At the PBE0 level, aragonite CaCO3 (Pnma) shows a formation energy from the elements of -2.34 eV atom⁻¹. Experiment gives it a formation enthalpy of -1207 kJ/mol (BaCO3 type, 298 K). At the rVV10 level, orthorhombic IrGe (Pnma) shows a formation energy from the elements of -0.24 eV atom⁻¹. Measurements on it find a formation enthalpy of -66.2 kJ/mol (by direct synthesis calorimetry). According to HSE06 hybrid DFT, orthorhombic GaGd4SbS9 (Aea2) (at the r2SCAN geometry) has a calculated E_gap of 3.11 eV. Experimentally, it has a band gap of 2.41 eV (orthorhombic). At the r2SCAN+rVV10 level, Heusler SnVFe2 shows an atomic volume of 13.6 Å^3/atom. Measurements on it find a volume of 13.23 Å³/atom (diffraction). At the revTPSS level, MnWO4 (P2/c) shows a calculated E_gap of 1.35 eV. According to revPBE, alpha-NbBiO4 has a formation energy from the elements of -1.97 eV atom⁻¹. According to vdW-DF2, cubic AlFe (Pm-3m) has an elastic constant C33 of 226 GPa, an elastic constant C44 of 118 GPa and an elastic constant C66 of 118 GPa. At the PBE+D3 level, HgSO4 (Pmn21) shows a formation energy from the elements of -1.05 eV atom⁻¹. Experimentally, HgSO4 (Pmn21) has a formation enthalpy of -165 kcal/mol (298 K). At the PBE+U level, rock salt CoO (remark: the mean of the levels into which its lower symmetry splits it) shows a ν_TO(Γ) of 311 cm⁻¹. In the lab, CoO (Fm-3m) shows a zone-centre TO phonon of 349 cm⁻¹ (infrared). At the vdW-DF-cx level, andradite (Fe2Ca3Si3O12) shows a Fe spin moment of 3.84 Bohr magnetons. At the optB88-vdW level, monoclinic V3BiPb3O12 (Cc) shows a calculated E_gap of 2.59 eV. According to vdW-DF3-opt2, beta-MnS (F-43m) (remark: in its own antiferromagnetic order) has a net magnetic moment μ of 0.00 μB per atom.